Simulation summary

Compound & Symmetry & System & experiment & Functional & Remark & Result \\
\hline
tetragonal CsTl2F3 & I4/mmm & - & - & hybrid DFT (HSE06) & - & theoretical minimum vertical gap between the valence and conduction bands 3.98 eV \\
tetragonal Cs9Mn2O2F9 & I4/mmm & - & - & r2SCAN+U & - & ρ 4.77 g/cm3; formation energy ΔE_cp relative to the most competing phases 32 meV/atom \\
NaNi3O6Br & P1 & - & - & r2SCAN+rVV10 & - & volume 13.3 Å^3/atom \\
tetragonal La3LuO4Cl4 & P4mm & - & - & hybrid DFT (HSE06) & - & ΔH_f -3.27 eV atom⁻¹ \\
rhombohedral LaLuSe2 & R-3m & - & - & DFT (r2SCAN) & - & net magnetization 0.00 μB/atom \\
monoclinic Mn2O(AsO4) & C2/c & - & - & r2SCAN+U & - & volume 12.4 Å^3/atom \\
tetragonal Mn10Al11Si9 & P4 & - & - & DFT (r2SCAN) & - & net magnetization 0.03 μB/atom \\
RbTmO2 & R-3m & - & - & DFT-PBE & 4f moments left out & net magnetization 0.00 μB/atom \\
CsMnPdF6 & P41 & - & - & r2SCAN+rVV10 & - & volume 16.2 Å^3/atom \\
LaCoNiB2 & I-4m2 & - & - & DFT (r2SCAN) & - & B_0 142 GPa \\
triclinic CuCrF6 & P-1 & - & - & r2SCAN+U & - & ρ 4.06 g/cm3 \\
tetragonal RbK4I4Br & I4/m & - & - & G0W0 with spin-orbit coupling & - & theoretical band gap 6.28 eV \\
monoclinic Li3NbO4 & P21/m & - & Li3NbO4 (C2/m): volume = 9.39 Å³/atom (20 K, diffraction) & DFT (r2SCAN) & - & volume 11.7 Å^3/atom \\
MgAl2H8 & P1 & no spin & MgAl2H8 (P-3m1): formation enthalpy = -80.33 kJ/mol (powder, Calvet microcalorimetry) & vdW-DF-cx & - & ΔH_f -0.01 eV atom⁻¹ \\
triclinic TlSi2BTe6 & P1 & - & - & r2SCAN+rVV10 & - & net magnetization 0.00 μB/atom \\
tetragonal SrS2 & I4/mcm & - & SrS2 (C2/c): band gap = 2.47 eV (nanostructure, diffuse reflectance) & HSE06 with spin-orbit coupling & - & theoretical band gap 2.34 eV \\
rhombohedral Ag2RuSbO6 & R-3 & - & - & DFT (r2SCAN) & - & volume 13.3 Å^3/atom \\
spinel LiCr2O4 & - & - & - & r2SCAN+U & - & largest atomic magnetic moment 2.18 μB; net magnetization 0.84 T; magnitude of the spin polarisation P at the Fermi energy 100 %; magnetic energy difference ΔE = E_other − E_FM (lowest-energy other order) 21.6 meV per magnetic atom \\
rhombohedral K2Sn(OH)6 & R32 & - & - & r2SCAN+rVV10 & - & net magnetization 0.00 μB/atom \\
triclinic CaLaV2O6 & P-1 & - & - & r2SCAN+U & - & ρ 5.45 g/cm3 \\
cubic Co2NiAl & F-43m & - & - & DFT (r2SCAN) & - & ΔH_f -0.23 eV atom⁻¹ \\
tetragonal CsRuP & P4/nmm & - & - & r2SCAN+rVV10 & - & ΔH_f -0.65 eV atom⁻¹ \\
tetragonal NaLiO & P4/nmm & - & - & r2SCAN+rVV10 & - & ΔH_f -1.69 eV atom⁻¹ \\
monoclinic K2TlYO4 & P2/m & - & - & DFT (r2SCAN) & - & first-stage gravimetric O2 release capacity 3.7 % \\